First-principles data

We ran r²SCAN on a boron-on-carbon substitution (B_C) (next to 6 Zr) in Zr3NbC4 (R-3m) (site fraction 1/16) and found that its lattice parameter along the a axis is 3.293 Å, its lattice parameter c is 32.34 Å, its average distance from the dopant site to its 6 nearest neighbors is 2.369 Å and its volume change per atom is 0.647 %.

When LaSn2(100) surface (Cmmm) (9.1 Å thick layer) is calculated with PBEsol, the theoretical band gap Eg is 0.00 eV.

We ran PBEsol on an ultrathin sheet of BiSbSe2Te (R3m) (1 monolayer) and found that its EA is 4.62 eV.

When dhcp Co(0001) surface (P63/mmc) (6.0 Å thick layer) is calculated with PBE, the vacuum work function is 5.03 eV. Experiment gives Co (hcp, P63/mmc) a work function of 5.1 eV ((0001) face, 300 K, photoemission).

When Mn2IrCoGe2 (P-6m2) is calculated with SevenNet-l3i5 (machine-learned potential) (remark: without LO-TO splitting), the highest-frequency Γ mode without LO–TO splitting is 265 cm^-1.

We ran PBE on In2PSb (P3m1) and found that its bulk modulus is 45 GPa.

We ran optB88-vdW on an ultrathin sheet of 3R-WS2 (2L) and found that its electron effective mass m* is 0.34 m_0.

When the (010) surface of RuRhCoAl3 (Amm2) (8.3 Å film) is calculated with PBEsol, the mean distance to the closest neighbouring atom is 2.496 Å, the film thickness measured between the outermost atomic centers is 6.338 Å and the minimum interatomic distance is 2.461 Å.